Calculated properties

formula & symmetry & system & method & remark & highest optical phonon frequency at Γ [cm-1] & experiment \\
\hline
orthorhombic tridymite (SiO2) & C2221 & +0.8% uniaxial strain along [100] & r²SCAN & without LO-TO splitting & 1260 & unstrained SiO2 (P42/mnm): highest zone-centre phonon = 966.2 cm⁻¹ (Raman) \\
ZrSiO4 & Cmmm & on the lattice of GeSiO4 & GGA-PBE & without LO-TO splitting & 1039 & unstrained ZrSiO4 (zircon, tetragonal, I41/amd): highest zone-centre phonon = 1008 cm⁻¹ (Raman spectroscopy) \\